Calculated properties

Y3AsS2(100) surface (space group Immm), slab thickness = 7.9 Å; r2SCAN+rVV10; surface formation energy: 1.44 J m-2
LaAuZn2Ge (space group I4mm), platinum atom occupying a gold lattice site, 1 of 5 replaced; optB88-vdW (remark: doubtful: it includes the strain energy of another functional's geometry); ΔE_sub: -0.70 eV
UOSe (space group P4/nmm), chlorine atom occupying a selenium lattice site, with 25% chlorine; rev-vdW-DF2+U; total spin moment ms of the cell: 8.889 Bohr magnetons; highest spin magnetic moment among all atomic sites: 2.600 Bohr magnetons
FeCo4Ni7(001) surface (space group P-1), slab thickness = 12.0 Å; BEEF-vdW (remark: doubtful: it includes the strain energy of another functional's geometry); surface formation energy: 2.08 J m-2
La3PdGe3(010) surface (space group Imm2), slab thickness = 10.8 Å; r2SCAN meta-GGA; surface formation energy: 1.31 J m-2
Sc5ZrN6 (space group C2/m), (010) surface, 4.8 Å film; GGA-PBEsol; surface formation energy: 3.11 J m-2
Y2N(11-20) surface (space group R-3m), slab thickness = 8.7 Å; r2SCAN meta-GGA; avg. NN distance rNN: 2.289 Å; z_max − z_min of the slab's atomic positions: 7.155 Å; min. internuclear distance: 2.194 Å
InAlS3 (space group C2/m), nanosheet, 1-layer; DFT-LDA; valence band maximum below the vacuum level: 6.84 eV
RbLiCrO4 (space group P6_3), zinc atom occupying a lithium lattice site, 1 of 6 replaced; DD-r2SCANH; calculated largest energy gap near the Fermi level: 3.715 eV; calculated gap between the highest occupied and lowest unoccupied levels: 1.050 eV; total spin moment ms of the cell: 1 Bohr magnetons; highest spin magnetic moment among all atomic sites: 0.423 Bohr magnetons
Ca7CuPt2O12 (space group C2), indium atom occupying a platinum lattice site, 1 of 4 replaced; r2SCAN+D3(BJ)-ATM; total spin moment ms of the cell: 1 Bohr magnetons; highest spin magnetic moment among all atomic sites: 0.618 Bohr magnetons
K3ZrNb2O9 (space group P-3m1), neutral nitrogen at an interstitial site, supercell size: 30 atoms, reference: pure elements; r2SCAN+D3(BJ)+SOC; defect formation energy: 1.37 eV
TiNb4C4 (space group I4/m); DFT-LDA (remark: doubtful: it includes the strain energy of another functional's geometry); ΔEf: -0.70 eV atom⁻¹
Hf4AlC2Te(11-20) surface (space group P-6m2), slab thickness = 6.7 Å; optB88-vdW; N(E) within ~0.2 eV of EF: 0.668 states/eV per atom
GeSeTe (space group Pmm2), nanosheet, 3L; HSE06+D3(BJ) (remark: doubtful); work function Φ: 4.64 eV
Zr4AlN3 (space group P6_3/mmc), neutral nitrogen-site vacancy (site 1 of 2), supercell size: 48 atoms, reference: pure elements; DFT-LDA (remark: doubtful: it includes the strain energy of another functional's geometry); defect formation energy: 4.22 eV
CdGa4O7 (space group C2/c), neutral interstitial oxygen, supercell size: 24 atoms, reference: pure elements; r2SCAN+D3(BJ)-ATM; defect formation energy: 1.65 eV
VCo3Ga2(110) surface (space group P4/mmm), slab thickness = 7.6 Å; GGA-PBEsol; surface formation energy: 2.22 J m-2
AgCu3 (space group Imma), (110) surface, 7.9 Å film; EAM (force field); surface formation energy: 1.27 J m-2
ThS2 (space group Fm-3m), (110) surface, 11.7 Å film; EV93; electron affinity (EA): 2.32 eV
Rh2O3 (space group Pbcn); HSE06 hybrid DFT; average volume per atom: 10.0 Å³ per atom
CoPt2(001) surface (space group I4_1/amd), slab thickness = 11.4 Å; r2SCAN+rVV10; magnetic moment: 0.95 μB/atom
Sr2ZnO3 (space group Pnma); r2SCAN meta-GGA; a-axis length: 7.222 Å; unit-cell parameter b: 3.485 Å; unit-cell parameter c: 13.92 Å
Ta12Sn3Au (space group Fm-3); SG4; ΔEf: -0.09 eV atom⁻¹
Sc4ZrRh5(110) surface (space group P4/mmm), slab thickness = 9.0 Å; GGA-PBEsol; N(E) within ~0.2 eV of EF: 0.618 states/eV per atom
Mo4Ni3 (space group P6/mmm); DFT-LDA; N(E) within ~0.4 eV of EF: 1.152 states/eV per atom
post-perovskite CaIrO3; MACE-MPA-0 (machine-learned potential); average volume per atom: 11.6 Å³ per atom; vs experimental value: volume = 11.30 Å³/atom (100 K, diffraction)
Mo4InGeC2(11-20) surface (space group P-6m2), slab thickness = 7.8 Å; HSE06 hybrid DFT; N(E) within ~0.2 eV of EF: 0.426 states/eV per atom
SrTa2V2O11 (space group Cm), Nb substituting for Ta (site 2 of 2), 1 in 4; N12 (remark: doubtful: it includes the strain energy of another functional's geometry); ΔE_sub: 0.66 eV
Zr3PdAu2Zn3 (space group P-62m), neutral Zn interstitial, 27-atom cell, from the pure elements; GGA-PBEsol; defect formation energy: 0.98 eV
Y3RhNi (space group P2_1/m); GAM; N(E) within ~0.2 eV of EF: 0.863 states/eV per atom
W2SnS4Se2, neutral tungsten-site vacancy (next to 3 S and 3 Se) in a sheet, supercell of 27 atoms; LAK (remark: doubtful); electron affinity (EA): 5.08 eV
Sn2S3Te, neutral sulfur-site vacancy (site 1 of 2) in a sheet, supercell of 36 atoms; HSE06 hybrid DFT; calculated largest energy gap near the Fermi level: 0.663 eV; calculated gap between the highest occupied and lowest unoccupied levels: 0.663 eV